DFT results

[HSE06 hybrid DFT] Pb4SSe2Te (R3m), -1.5% biaxial strain in the (11-20) plane: average volume per atom = 29.3 Å³ per atom
[HSE06 hybrid DFT] BaCuAlSi2 (I-4m2): average volume per atom = 19.8 Å³ per atom
[r²SCAN+D3(BJ)] HfSeTe (P3m1): average volume per atom = 28.0 Å³ per atom
[DFT (PBEsol)] VPtGe (P21/m): average volume per atom = 14.2 Å³ per atom
[TPSS] ordered Ge0.25Si0.75 (P2/m): average volume per atom = 21.0 Å³ per atom
[LAK] ordered Sn0.25Ge0.75 (P-4m2): average volume per atom = 27.5 Å³ per atom
[DFT-LDA] Hg3PbS4 (P-43m): average volume per atom = 27.0 Å³ per atom
[DFT (PBEsol)] Mg2ZrIn (P4/mmm): average volume per atom = 21.7 Å³ per atom
[HISS] BaSiF6 (R-3m): average volume per atom = 13.1 Å³ per atom [lab value: volume 13.08 Å³/atom (diffraction)]
[DFT (PBEsol)] Be4Si3CN8 (C2): average volume per atom = 8.1 Å³ per atom
[r2SCAN meta-GGA] PdB (I4/mmm): average volume per atom = 13.4 Å³ per atom
[MACE-MPA-0 (machine-learned potential)] orthorhombic ZnGeN2 (Pna2_1): average volume per atom = 11.8 Å³ per atom [lab value: volume 11.40 Å³/atom (diffraction)]
[CAM-B3LYP] ecandrewsite (ZnTiO3): average volume per atom = 10.3 Å³ per atom
[HSE12s+SOC] NiCuIn4 (P4/mmm): average volume per atom = 20.3 Å³ per atom
[SG4] MgCd4Te5 (R3m), +2.25% uniaxial strain along [1-100]: average volume per atom = 34.3 Å³ per atom
[MS-B86bl] NaYW2O8 (I-4): average volume per atom = 13.2 Å³ per atom